Calculations on HgSbAs (P3m1) with r²SCAN+D3(BJ) yield a volume of 25.7 Å³/atom.

In experiments on Mn4N (Pm-3m), the volume is 11.57 Å³/atom (diffraction). Calculations on Mn4N (tetramanganese nitride) (Pm-3m) with HSE06 (remark: doubtful) yield a volume of 13.5 Å³/atom.